Simulation summary

compound	symmetry	method	result	observed
ScCu5Au4	C2/m	SevenNet-0 (machine-learned potential)	lowest ω_opt(Γ) (< 0 if imaginary) 42.21 cm⁻¹	-
Ga3Al5P6Sb2	Cm, No. 8	PET-OMAD-S (machine-learned potential)	lowest ω_opt(Γ) (< 0 if imaginary) 49.67 cm⁻¹	-
Ga3Sr3Si2SbO14	P321, No. 150	SevenNet-0 (machine-learned potential)	lowest ω_opt(Γ) (< 0 if imaginary) 64.36 cm⁻¹	-
Re5Sc	C2/m, No. 12	GGA-PBEsol	lowest ω_opt(Γ) (< 0 if imaginary) 68.24 cm⁻¹	-
Ni3Ir3Mo2	P-6m2, No. 187	PET-OMat-S (machine-learned potential)	lowest ω_opt(Γ) (< 0 if imaginary) 90.80 cm⁻¹	-
Mo9TiTa2	Immm, No. 71	GGA-PBEsol	lowest ω_opt(Γ) (< 0 if imaginary) 135.4 cm⁻¹	-
Fe2Pd3Co4	C2/m, No. 12	PET-OMat-S (machine-learned potential)	lowest ω_opt(Γ) (< 0 if imaginary) 109.4 cm⁻¹	-
Mo4TaNb3	P4/mmm, No. 123	MACE-MPA-0 (machine-learned potential)	lowest ω_opt(Γ) (< 0 if imaginary) 53.06 cm⁻¹	-
In7NAs3P3	R3m, No. 160	MACE-MPA-0 (machine-learned potential)	lowest ω_opt(Γ) (< 0 if imaginary) 25.45 cm⁻¹	-
Pb6SiGeO2	P4/mmm, No. 123	SevenNet-l3i5 (machine-learned potential)	lowest ω_opt(Γ) (< 0 if imaginary) -128.9 cm⁻¹	-
HgSrBaGe	F-43m, No. 216	GGA-PBEsol	lowest ω_opt(Γ) (< 0 if imaginary) 56.09 cm⁻¹	-
Y2LaO4	Cmcm, No. 63	SevenNet-0 (machine-learned potential)	lowest ω_opt(Γ) (< 0 if imaginary) -72.86 cm⁻¹	-
15R-ZnS	R3m	GGA-PBEsol	lowest ω_opt(Γ) (< 0 if imaginary) 48.18 cm⁻¹; one-third of the trace of the high-frequency dielectric tensor 6.067; directionally averaged long-wavelength refractive index 2.463; birefringence n_∥ − n_⊥ relative to the optic axis 0.010	ZnS (F-43m): electronic permittivity 5.13, refractive index 2.364 (at 600 nm, minimum deviation in a prism); ZnS (wurtzite, P63mc): size of the birefringence 0.004 (single crystal, at 1400 nm)
Li4Y3Ge4	Immm, No. 71	MACE-MPA-0 (machine-learned potential)	lowest ω_opt(Γ) (< 0 if imaginary) 50.70 cm⁻¹	-
PtCoAl	P63/mmc	EAM (force field)	lowest ω_opt(Γ) (< 0 if imaginary) -78.62 cm⁻¹	-
Mn4PdPtNi4	P4/m	DFT-LDA	lowest ω_opt(Γ) (< 0 if imaginary) 120.5 cm⁻¹	-
PdNiLi2Cs2Se4	Pmm2, No. 25	PET-OMat-S (machine-learned potential)	lowest ω_opt(Γ) (< 0 if imaginary) -38.17 cm⁻¹	-
Ga3Co4W	P4/mmm, No. 123	PET-OMat-S (machine-learned potential)	lowest ω_opt(Γ) (< 0 if imaginary) 80.25 cm⁻¹	-
Ni4PtFe	Cmmm, No. 65	EAM (force field)	lowest ω_opt(Γ) (< 0 if imaginary) 133.1 cm⁻¹	-
SnNi5	Cmmm, No. 65	PET-OMat-S (machine-learned potential)	lowest ω_opt(Γ) (< 0 if imaginary) 132.3 cm⁻¹	-
MnTiHfCa3O9	P3m1, No. 156	MACE-MPA-0 (machine-learned potential)	lowest ω_opt(Γ) (< 0 if imaginary) -176.8 cm⁻¹	-
Fe4CrV3Ta4	P2/m, No. 10	GGA-PBEsol	lowest ω_opt(Γ) (< 0 if imaginary) 84.32 cm⁻¹	-
PdV4	Fmmm, No. 69	HSE	lowest ω_opt(Γ) (< 0 if imaginary) 30.30 cm⁻¹	-
ZrCu6Al	P4/mmm	MACE-MPA-0 (machine-learned potential)	lowest ω_opt(Γ) (< 0 if imaginary) 67.74 cm⁻¹	-
ScYSi	I4/mmm, No. 139	r²SCAN	lowest ω_opt(Γ) (< 0 if imaginary) 119.4 cm⁻¹	-
NiBa2O3F	P4/nmm, No. 129	PET-OMat-S (machine-learned potential)	lowest ω_opt(Γ) (< 0 if imaginary) 44.83 cm⁻¹	-
TiZrC2	P-3m1, No. 164	HSE	lowest ω_opt(Γ) (< 0 if imaginary) 111.0 cm⁻¹	-
Tl2MgBr2Cl2	I4/mmm	PET-MAD-S 1.6 (machine-learned potential)	lowest ω_opt(Γ) (< 0 if imaginary) 24.58 cm⁻¹	-
GaAl4N5	I-4, No. 82	PET-MAD-S 1.6 (machine-learned potential)	lowest ω_opt(Γ) (< 0 if imaginary) 255.8 cm⁻¹	-
InGeTe2	P4/mmm, No. 123	SevenNet-0 (machine-learned potential)	lowest ω_opt(Γ) (< 0 if imaginary) -66.26 cm⁻¹	-
Al2CuPSe2	I-4m2, No. 119	GGA-PBEsol	lowest ω_opt(Γ) (< 0 if imaginary) 64.09 cm⁻¹	-
Nb2LiNaS4	P-3m1, No. 164	rVV10	lowest ω_opt(Γ) (< 0 if imaginary) 55.10 cm⁻¹	-